cubic MnZn (space group Pm$\bar{3}$m), nickel replacing manganese, Ni doping level: 25% by GGA-PBEsol → near-Fermi-level density of states (DOS, window half-width ≈ 0.4 eV) 0.595 states/eV per atom, spin polarization near the Fermi level -39.85 %, net spin magnetisation per cell 8.171 μ_B, maximum atom-resolved spin moment 2.708 μ_B
α-Si$_{3}$N$_{4}$, neutral vacant silicon site (site 2 of 2), 28-atom host supercell by PBEsol+D3 → net spin magnetisation per cell 4 μ_B, maximum atom-resolved spin moment 0.747 μ_B
(110)-oriented tetragonal SnP surface, 5.4 Å thick film by WC (remark: doubtful) → near-Fermi-level density of states (DOS, window half-width ≈ 0.2 eV) 0.407 states/eV per atom
LaPtGe (space group I41md), (110) surface, 6.0 Å film by GGA-PBE → workfunction 3.44 eV
rhombohedral K$_{4}$ZnP$_{2}$ (space group R$\bar{3}$m) by HSEsol → computed largest eigenvalue gap in the neighborhood of the Fermi level 1.642 eV, computed gap between the highest occupied and lowest unoccupied levels 1.642 eV
HfRu2IrO8 (space group P2/m) by GGA-PBE → near-Fermi-level density of states (DOS, window half-width ≈ 0.4 eV) 0.579 states/eV per atom
rhombohedral InAlO$_{3}$ (space group R32), cadmium replacing aluminum, Cd doping level: 12.5% by GGA-PBE → net spin magnetisation per cell 1 μ_B, maximum atom-resolved spin moment 0.113 μ_B
B20 RuGe (space group P2$_{1}$3) by HSE (remark: doubtful: the step to a band edge, which was taken from another method's bands, may not hold here) → computed band gap 0.54 eV; vs observed: band gap 0.15 eV (B20 cubic, ceramic, electrical resistivity)
Pt2GeSi (space group P21/m), (010) surface, 5.5 Å film by GGA-PBE → near-Fermi-level density of states (DOS, window half-width ≈ 0.2 eV) 0.464 states/eV per atom
(11$\bar{2}$0)-oriented rhombohedral CoNiSi$_{4}$ surface (space group R$\bar{3}$m), 5.7 Å thick film by GGA-PBE → workfunction 4.99 eV
rhombohedral Ga$_{5}$AlAs$_{3}$Sb$_{3}$ (space group R3), lead replacing gallium (site 3 of 3), 1 out of 10 by GGA-PBEsol (remark: doubtful) → near-Fermi-level density of states (DOS, window half-width ≈ 0.4 eV) 0.168 states/eV per atom
(10$\bar{1}$0)-oriented trigonal AuCuSn$_{2}$ surface (space group P$\bar{3}$m1), 14.9 Å thick film by rev-vdW-DF2 → computed band gap 0.00 eV
YSc4N5 (space group C2/m), C substituting for N (next to 6 Sc), 1 in 15 by r²SCAN (remark: doubtful: the moment doesn't fit the electron count, so bands are partly filled on this k-mesh) → net spin magnetisation per cell 0.629 μ_B, maximum atom-resolved spin moment 0.154 μ_B
(100)-oriented tetragonal PtCuAl$_{4}$ surface (space group I422), 9.2 Å thick film by GGA-PBE → near-Fermi-level density of states (DOS, window half-width ≈ 0.2 eV) 0.356 states/eV per atom
MgCd2ZnS4 (space group Pm), neutral S vacancy (next to 1 Cd, 1 Mg and 2 Zn), under -1.2% of biaxial strain in the (001) plane ({10-10} on the underlying hexagonal axes), 32-atom cell, from the pure elements by GGA-PBEsol → defect formation enthalpy ΔH$_{f}$ 3.34 eV
bcc Mo, rhenium on a lattice site, Re doping level: 12.5% by WC → near-Fermi-level density of states (DOS, window half-width ≈ 0.4 eV) 0.747 states/eV per atom